compound & symmetry & system & theory & remark & cell volume per atom [A^3/atom] & measured \\
\hline
ZnTiWO6 & Cm & - & RPBE & - & 13 & - \\
GeSiCSn & P3m1 & - & rev-vdW-DF2 & - & 18 & - \\
YGaN2 & P-4m2 & - & SevenNet-l3i5 (machine-learned potential) & - & 15 & - \\
SnZnSeTe & P3m1 & - & PBE & - & 34 & - \\
gamma-InSe & - & - & LDA & - & 28 & - \\
Si₂N₂O & Cmc2₁ & P = 4 GPa & PBEsol & - & 12 & Si2N2O (Cmc21) at ambient pressure: volume 11.81 Å³/atom (diffraction) \\
fluorite HfH2 & Fm-3m & - & rSCAN & - & 9 & HfH2 (I4/mmm): volume 8.77 Å³/atom (diffraction) \\
Al₂InGa₂N₅ & R3m & (0001)-plane biaxial strain: -1% & SevenNet-l3i5 (machine-learned potential) & - & 10 & - \\
W₃Al & R-3m & - & EAM (force field) & - & 16 & - \\
CsCl-type AlSc & - & - & LDA & - & 18 & - \\
YLaS₃ & P3m1 & uniaxial [0001] strain of +1.2% & PET-OMAD-S (machine-learned potential) & - & 24 & - \\
BC8 Si & - & - & PBEsol & - & 18 & volume 18.26 Å³/atom (diffraction) \\
PtCs₂C₂ & P-3m1 & - & AM05 & - & 29 & volume 28.71 Å³/atom (diffraction) \\
TiZrBa₂O₆ & Pmm2 & (010)-plane biaxial strain: +0.5% & rigid-ion Morse (force field) & doubtful & 14 & - \\
Ni₄Ir₂FeGe & P4/mmm & (100)-plane biaxial strain: -0.5% & MACE-MPA-0 (machine-learned potential) & - & 12 & - \\
KRbCl₂ & P4/mmm & uniaxial [100] strain of +0.5% & PBE & - & 35 & - \\
SnGeO4 & Pmn21 & - & PBEsol & - & 11 & - \\
ZnCoO₂ & Cm & (001)-plane biaxial strain: -1.5% & rigid-ion Morse (force field) & - & 12 & - \\
PdCo & C2/m & - & r²SCAN & - & 13 & - \\
Pt₂PdFe & I4/mmm & - & PBEsol & - & 14 & - \\
GaNdGe & P-6m2 & - & PBE & not the ground state & 23 & - \\
Li2TeO3 & Cc & +1% biaxial strain in the (100) plane & LDA & - & 12 & unstrained Li2TeO3 (C2/m): volume 27.53 Å³/atom (diffraction) \\
SnTaC₂ & P-4m2 & - & MACE-MPA-0 (machine-learned potential) & - & 16 & - \\
Lu₂S₃ & R-3c & - & PBEsol & - & 23 & - \\